Within r²SCAN, CoPd<sub>6</sub> (C2/m) (lattice fixed to that of Pd<sub>6</sub>Pt) is found to have a mean density of states in a window of roughly ±0.2 eV centred on E<sub>F</sub> of 0.983 states/eV per atom, a spin polarisation in the vicinity of the Fermi level of -59.13 % and a maximum site-projected spin moment of 2.388 Bohr magnetons.
Within r²SCAN+D3(BJ), C<sub>4</sub>H<sub>10</sub>O (P1) is found to have a calculated band gap of 6.52 eV.
Within MACE-MPA-0 (machine-learned potential), Sc2TiN3 (P-3m1) is found to have an E<sub>f</sub> of -1.91 eV per atom.
C<sub>3</sub>MoTaTi<sub>2</sub> (P-1) (ordered P-1 structure with 80% unlike-atom pairs) was studied in WC (remark: doubtful: it includes the strain energy of another functional's geometry), where its E<sub>f</sub> equals -0.73 eV per atom.
Within r²SCAN-L, Mn<sub>2</sub>S<sub>6</sub>Ti (C2/m) (external pressure of 2 GPa) is found to have a total magnetic moment per atom of 0.64 μB/atom.
Within MACE-MPA-0 (machine-learned potential), LuOSe<sub>2</sub>Te (P4/nmm) is found to have a modulus of rigidity (Hill average) of 18.00 GPa, a Hill-averaged Young's modulus of 47.32 GPa, an elastic tensor component C<sub>11</sub> of 113.5 GPa, an elastic tensor component C<sub>12</sub> of 59.72 GPa, an elastic tensor component C<sub>13</sub> of 24.90 GPa and an elastic tensor component C<sub>33</sub> of 32.82 GPa.
Sr2BO3Br (P321) was studied in HSE06, where its calculated smallest valence-to-conduction band gap at the same k-point equals 4.114 eV.
Ga2Bi2Te5 (P-3m1) was studied in LAK, where its mean density of states in a window of roughly ±0.2 eV centred on E<sub>F</sub> equals 0.314 states/eV per atom.
MoO3 (Cmcm) (+1.6% biaxial strain in the (100) plane) was studied in LDA, where its energy relative to the unstrained structure equals 3.970 meV atom⁻¹ and its mean in-plane stress σ<sub>∥</sub> (positive = tensile) equals 3.322 GPa.
Within r²SCANh, I<sub>6</sub>NaTa (C2/m) ((010)-plane biaxial strain: +1%) is found to have a calculated band gap of 1.80 eV.
ReTa<sub>8</sub> (I4/mmm) was studied in r²SCAN, where its mean density of states in a window of roughly ±0.2 eV centred on E<sub>F</sub> equals 0.959 states/eV per atom.
C<sub>24</sub>H<sub>56</sub>BiI<sub>9</sub>N<sub>4</sub> (P-1) was studied in PBEsol, where its volume equals 12.5 Å³ per atom. In the lab, it shows a volume of 12.49 Å³/atom (290 K, diffraction).
Within HSE06, Ga<sub>2</sub>In (I4/mmm) (+3% biaxial strain parallel to (001), zero out-of-plane strain) is found to have a calculated band gap of 0.00 eV.
Within PBEsol, AsO<sub>6</sub>PSc<sub>2</sub> (R3m) is found to have an E<sub>f</sub> of -2.51 eV per atom.
hafnium triselenide (HfSe<sub>3</sub>) (P2<sub>1</sub>/m) ((001)-plane biaxial strain: -3%) was studied in LDA, where its volume equals 20.7 Å³ per atom.
Within r²SCAN, Mg4La4CdAg3In4 (P-43m) is found to have an E<sub>f</sub> of -0.42 eV per atom.
copper molybdate (CuMoO<sub>4</sub>) (C2/c) was studied in vdW-DF, where its total magnetic moment per atom equals 0.15 μB/atom.
vanadium pentoxide (V<sub>2</sub>O<sub>5</sub>) (I4/mmm) was studied in r²SCAN+rVV10, where its electron effective mass m* equals 0.94 m0.
platinum(II) sulfide (PtS) (P4<sub>2</sub>/m) was studied in PBEsol (remark: doubtful: the gap is so narrow that the bands may be inverted), where its hole effective mass (harmonic mean over directions) equals 0.620 m0.
Within HSE06, NaAg2VS3Se (Cm) is found to have a volume of 32.0 Å³ per atom.
CrTe<sub>4</sub>V<sub>2</sub> (C2/m) was studied in PBEsol+DMFT, where its calculated band gap equals 0.00 eV.
Within M06-SX, beryllium selenide (BeSe) (P-3m1) is found to have a calculated smallest valence-to-conduction band gap at the same k-point of 5.470 eV and a hole effective mass (harmonic mean over directions) of 0.453 m0. In experiments on BeSe (zincblende, F-43m), the smallest direct gap is 5.5 eV (direct gap at zone centre).
Au<sub>4</sub>MgPd<sub>4</sub> (I4/mmm) was studied in SCAN, where its mean density of states in a window of roughly ±0.2 eV centred on E<sub>F</sub> equals 0.428 states/eV per atom.
Within HISS+SOC, TiSb4 (Ibam) (on the lattice of TiBi4) is found to have a mean density of states in a window of roughly ±0.4 eV centred on E<sub>F</sub> of 0.425 states/eV per atom.
Within MACE-MPA-0 (machine-learned potential), AlIn<sub>3</sub>N<sub>5</sub>Sc (Imm2) ((001)-plane biaxial strain: +3%) is found to have a volume of 14.7 Å³ per atom.
Bi<sub>2</sub>In<sub>9</sub>Sn (P4/mmm) ((001)-plane biaxial strain: +1%) was studied in r²SCAN, where its mean density of states in a window of roughly ±0.4 eV centred on E<sub>F</sub> equals 0.494 states/eV per atom.
AlB2-type hafnium diboride (P6/mmm) (uniaxial strain ε = +2% along [0001]) was studied in CHGNet 0.3.0 (machine-learned potential), where its frequency of the lowest Γ-point optical mode (negative values denote imaginary frequencies) equals 222.6 cm-1.
Within CHGNet 0.3.0 (machine-learned potential), Cu<sub>2</sub>NiSn (P4/mmm) (uniaxial strain ε = -1.5% along [110]) (remark: without LO-TO splitting) is found to have a highest Γ-point phonon frequency of 195 cm-1.
AlBMn (C2/m) ((001)-plane biaxial strain: +3.6%) was studied in HSE06, where its volume equals 10.6 Å³ per atom.
CoRu<sub>3</sub>Si<sub>5</sub>W (P4mm) was studied in PBEsol, where its E<sub>f</sub> equals -0.50 eV per atom.
CrIr (P4/mmm) was studied in PBEsol, where its mean density of states in a window of roughly ±0.2 eV centred on E<sub>F</sub> equals 0.933 states/eV per atom, its mean Fermi speed equals 4.251 10⁵ m/s, its modulus of rigidity (Hill average) equals 195.1 GPa, its Hill-averaged Young's modulus equals 491.0 GPa, its elastic tensor component C<sub>11</sub> equals 704.0 GPa and its elastic tensor component C<sub>12</sub> equals 83.27 GPa.
Within r²SCAN, C<sub>3</sub>Fe<sub>6</sub>N<sub>2</sub> (R-3m) (lattice fixed to that of Al<sub>6</sub>C<sub>3</sub>N<sub>2</sub>) is found to have a bulk modulus B<sub>0</sub> of 104 GPa.